Computed values

Within r2SCAN+U, the neutral Va_{O} defect in NaVTeO6 (space group P3, trigonal) is found to have a total magnetic moment change ΔM upon vacancy formation of 0.00 Bohr magnetons.

the H2Si(NMe2)2 precursor at a process temperature of 100 °C was studied in B3LYP-D3(BJ) saddle energies with OrbMol vibrations in transition-state theory, where its log₁₀ of the selectivity S for oxide equals 9.38.

The Te_{I} defect in BaLaI5 (space group P21/m, monoclinic) was studied in the study of a defect (r2SCAN+rVV10, against HSE06's band edges), where its E_form (mid-gap Fermi level, growth conditions favoring the defect) equals 0.65 eV.

ordered Ba0.5Ca0.5F2 (space group R-3m, rhombohedral) was studied in DFT-r2SCAN, where its ρ equals 4.23 g/cc, its energy relative to competing phases equals 61 meV atom⁻¹ and its cohesive energy of the solid equals 5.43 eV atom⁻¹.

The (103) surface of Zr2PdH2 (space group I4/mmm) was studied in DFT-PBE, where its work function Φ equals 3.88 eV.

Within DFT-r2SCAN, BaCu4S3 (space group P4/mmm, tetragonal) is found to have an average volume per atom of 17.2 Å³/atom. When BaCu4S3 (Cmcm) is measured, the volume is 18.24 Å³/atom (diffraction).

Within DFT-r2SCAN, Pd4PtSnP (space group Pmm2, orthorhombic) is found to have an average volume per atom of 15.7 Å³/atom.

Within r2SCAN+rVV10, Na2TiCl6 (space group P-31m, trigonal) is found to have a ρ of 2.43 g/cc, an energy relative to competing phases of 43 meV atom⁻¹ and a cohesive energy of the solid of 3.65 eV atom⁻¹.

N-wollastonite (YSiO2N) (space group C2/c, monoclinic) was studied in DFT-r2SCAN, where its average volume per atom equals 13.0 Å³/atom. As measured, YSiO2N (Cmcm) has a volume of 12.95 Å³/atom (diffraction).

Ca2H2Te (space group P-3m1, trigonal) was studied in DFT-r2SCAN, where its ρ equals 3.27 g/cc, its energy relative to competing phases equals 101 meV atom⁻¹ and its cohesive energy of the solid equals 3.29 eV atom⁻¹.

the BaY4In5(001) surface (space group P4/mmm, tetragonal) (another termination) was studied in DFT-PBE, where its γ_surf equals 0.69 J/m2.

TiOs2Be2 (space group I4/mmm) was studied in DFT-r2SCAN, where its ρ equals 12.29 g/cc, its energy relative to competing phases equals 238 meV atom⁻¹, its cohesive energy of the solid equals 6.00 eV atom⁻¹ and its DOS at the Fermi level equals 0.51 per eV per atom.

Within DFT-r2SCAN, YMgSi (space group I4/mmm, tetragonal) is found to have an E_form of -0.63 eV atom⁻¹.

Within our DFT code (PBE-D4), Zn-ZIF with F at the 2-position and N at the 4- and 5-positions of the linker is found to have a bulk modulus under uniform strain of 9.82 GPa, an εs of 1.97 and a ρ of 0.937 g/cc.

the Sc2O2S(10-10) surface (space group P63/mmc, hexagonal) was studied in DFT-r2SCAN, where its ionization potential (same functional as the slab calculation) equals 6.04 eV and its electron affinity calculated with the slab's functional equals 3.68 eV.

The (001) surface of LaPd2Pb (space group Pmma) was studied in r2SCAN+rVV10, where its work function Φ equals 3.73 eV.

Os2Pt2Ag (space group P-3m1, trigonal) (face: (0 0 1)) was studied in a learned potential, on slabs that it relaxed and DFT didn't, where its area-weighted surface energy of the Wulff shape (MLIP-relaxed slabs, no DFT relaxation) equals 2.32 J/m2, its relative area of the predominant {hkl} family on the equilibrium crystal shape (ECS), from MLIP-optimized slabs without DFT reoptimization equals 36 %, its equilibrium morphology flatness from MLFF-optimised slabs without DFT re-optimisation equals 1.52, its elongation of the equilibrium crystal shape from slabs relaxed with a machine-learned potential rather than DFT equals 1, its equilibrium morphology sphericity (slabs optimised by ML potential, not by DFT) equals 0.89 and its relative area of the {001} form in the equilibrium morphology (slabs optimised with a machine-learning force field, not by DFT) equals 36 %.

LiSi2N3 (space group Cmc21) was studied in G0W0 with the Bethe-Salpeter equation (from r2SCAN), where its lowest direct exciton energy (G0W0+BSE) equals 7.24 eV and its theoretical exciton binding energy included in the optical gap equals 0.64 eV.

BaPtSi3 (space group I4mm, tetragonal) was studied in DFT-r2SCAN, where its ρ equals 7.01 g/cc, its cohesive energy of the solid equals 4.99 eV atom⁻¹ and its DOS at the Fermi level equals 0.33 per eV per atom.

Within band alignment (HSE06, as a correction to r2SCAN+rVV10), the Hg2P2Se6(001) surface (space group C2/c, monoclinic) is found to have an energy difference EC − E(H⁺/H₂) at pH 7 (HSE06, vacuum scale) of -0.22 eV, a depth of the valence band edge below the water oxidation level at pH 7 with the HSE06 hybrid functional of 0.90 eV and a min(HER margin, OER margin) at pH = 7 (HSE06, most stable surface) of -0.22 eV.

Within VASP (PBEsol), the Σ5(310) symmetric tilt grain boundary of Al with segregated C and Sc is found to have a grain-boundary energy γGB of -0.131 J/m2, an ideal work of adhesion of 2.08 J/m2 and a GB excess volume of 1.21 Å.

Within DFT-PBE, ThTc2 (space group R-3m, rhombohedral) is found to have a theoretical electronic band gap of 0.00 eV. Measurements on ThTc2 (C-14, P63/mmc) find a band gap of 0 eV (a metal, no gap).

ordered GeTe0.5Se0.5S (space group P1, triclinic) was studied in r2SCAN+rVV10, where its E_form equals -0.26 eV atom⁻¹.

2H-CdI2 (space group P-3m1) was studied in r2SCAN+D4, where its E_form equals -0.72 eV atom⁻¹. As measured, it has a formation enthalpy of -48 kcal/mol (CdI2 type, 298 K).